MgCuF4 (Cmmm)
functional: SevenNet-l3i5 (machine-learned potential)
V/N: 12 A^3/atom

WTiO4 (Cmmm), +2.25% uniaxial strain along [001]
functional: LDA
V/N: 11 A^3/atom

ordered Cs0.5Rb0.5MnF4 (No. 129)
functional: PBE+U
V/N: 17 A^3/atom

C1 N1 Ti2 (No. 166)
functional: PBEsol
V/N: 10 A^3/atom

Al2 Ge1 O7 Si1 (No. 8)
functional: SevenNet-l3i5 (machine-learned potential)
V/N: 11 A^3/atom

TaNbO5 (Pmn21), +1.5% uniaxial strain along [001]
functional: r2SCAN
V/N: 14 A^3/atom

ordered In0.2Ga0.8As (No. 119)
functional: PBEsol
V/N: 24 A^3/atom

Bi1 Ga1 O3 (No. 167)
functional: PBE
V/N: 12 A^3/atom

Mn3NiSi2 (Pmc21)
functional: PBE
V/N: 12 A^3/atom

Cu1 Ge3 Te4 (No. 65), at 8 gigapascals
functional: PBE
V/N: 22 A^3/atom

InN (P63/mmc)
functional: PBEsol
V/N: 13 A^3/atom
expt.: InN (P63mc): volume 15.39 Å³/atom (diffraction)

Nb2 Ni1 Si8 Ti5 (No. 6), -1% biaxial strain parallel to (001)
functional: PET-OMat-S (machine-learned potential)
V/N: 15 A^3/atom

Al10 Cu1 Ta1 (No. 148), uniaxial strain ∥ [0001]: +2%
functional: rSCAN
V/N: 16 A^3/atom

B4N3P (Cm)
functional: GFN1-xTB (tight binding)
V/N: 7 A^3/atom

rhombohedral perovskite potassium metaniobate, uniaxial strain ∥ [11-20]: -2%
functional: PBEsol
V/N: 13 A^3/atom
expt.: unstrained KNbO3 (P4mm): volume 12.98 Å³/atom (diffraction)

Hf1 O6 Ru1 Sr2 (No. 123), at 2 gigapascals
functional: PET-OMat-S (machine-learned potential)
V/N: 13 A^3/atom

Na1 O6 Sr1 Ta2 (No. 65)
functional: PET-OMAD-S (machine-learned potential)
V/N: 13 A^3/atom

titanium disulphide (No. 164)
functional: LDA
V/N: 17 A^3/atom
expt.: volume 19.14 Å³/atom (diffraction)

carbon (No. 166), R-3m configuration 1 prior to optimization
functional: LDA
V/N: 9 A^3/atom
expt.: C (Fd-3m): volume 5.67 Å³/atom (diffraction)

ZnHgTe2 (P-4m2), +0.5% biaxial strain in the (001) plane
functional: PBEsol
V/N: 31 A^3/atom

ordered Ge0.75Si0.25 (No. 160)
functional: SevenNet-0 (machine-learned potential)
V/N: 23 A^3/atom

beta-quartz silicon(IV) oxide
functional: PET-OMat-S (machine-learned potential)
V/N: 14 A^3/atom
expt.: volume 13.23 Å³/atom (diffraction)

K3 O1 S2 (No. 143), -0.8% biaxial strain parallel to (0001)
functional: PBE
V/N: 27 A^3/atom

Cd2 La1 Na1 P4 Zn2 (No. 6), uniaxial strain ∥ [010]: +3%
functional: PBEsol
V/N: 21 A^3/atom

Na1 O6 Y1 Zr2 (No. 225)
functional: PBE
V/N: 14 A^3/atom

zinc-blende indium monobismuthide
functional: LDA
V/N: 37 A^3/atom
expt.: InBi (P4/nmm): volume 29.88 Å³/atom (diffraction)

Ag5NiSn2 (Pmm2), at 9 GPa
functional: vdW-DF2
V/N: 19 A^3/atom

Nb1 O6 Sn1 Sr1 Ti1 (No. 216), -1.5% biaxial strain parallel to (001)
functional: PET-OMAD-S (machine-learned potential)
V/N: 12 A^3/atom

ordered Hf0.4Zr0.6N (No. 12), +2.4% biaxial strain parallel to (010)
functional: PET-OMat-S (machine-learned potential)
V/N: 12 A^3/atom

Nb1 S5 Ta1 (No. 25)
functional: PBE
V/N: 23 A^3/atom

ordered Hf0.5Zr0.5O2 (No. 7), at 5 gigapascals
functional: PBEsol
V/N: 11 A^3/atom

NiSb2 (Pnnm)
functional: r2SCAN
V/N: 21 A^3/atom
expt.: volume 19.00 Å³/atom (diffraction)